{"compound": "CaMgYZn", "space_group": "F-43m", "system": "(110) surface, 10.4 Å film", "method": "AM05", "average DOS within approximately ±0.2 eV of the Fermi level [states/eV per atom]": 0.866}
{"compound": "Rb2Cd2OSeS", "space_group": "P-1", "method": "MACE-MPA-0 (machine-learned potential)", "GH [GPa]": 11.55, "Young's modulus E in the Hill approximation [GPa]": 29.57, "frequency of the highest optical mode at Γ in the computed cell [cm^-1]": 513.0, "Rb2Cd2OSe2–Rb2Cd2OS2 mixing energy (C2/m endmembers as reference) [meV atom⁻¹]": -0.599, "Poisson's ratio (Voigt–Reuss–Hill average)": 0.280, "polycrystalline P-wave velocity [km/s]": 2.891}
{"compound": "Ca2PbBr6", "space_group": "P-31m", "system": "(10-10) surface, 12.6 Å film", "method": "r2SCAN meta-GGA", "calculated band gap [eV]": 4.17}
{"compound": "strontium cobalt germanide SrCo4Ge6", "space_group": "I-42m", "method": "SevenNet-0 (machine-learned potential)", "lowest zone-center optical phonon frequency (negative if imaginary) [cm^-1]": 48.33}
{"compound": "Pd2NiAu", "space_group": "R-3m", "system": "(10-10) surface, 4.8 Å film", "method": "HISS", "workfunction [eV]": 5.06}
{"compound": "IrAsTe", "space_group": "P213", "method": "r2SCAN meta-GGA", "cell volume per atom [Å3/atom]": 19.9}
{"compound": "Ag2GeS3", "space_group": "Cc", "method": "HSEsol", "calculated Eg^dir [eV]": 1.446, "orientationally averaged effective hole mass (harmonic average) [m0]": 0.521, "expt.": "Ag2GeS3 (Cmc21): smallest direct gap 2.13 eV (powder, UV-vis diffuse reflectance)"}
{"compound": "In6Ga2Bi", "space_group": "C2/m", "system": "(100) surface, 9.6 Å film", "method": "DFT (PBEsol)", "remark": "doubtful", "average DOS within approximately ±0.2 eV of the Fermi level [states/eV per atom]": 0.409}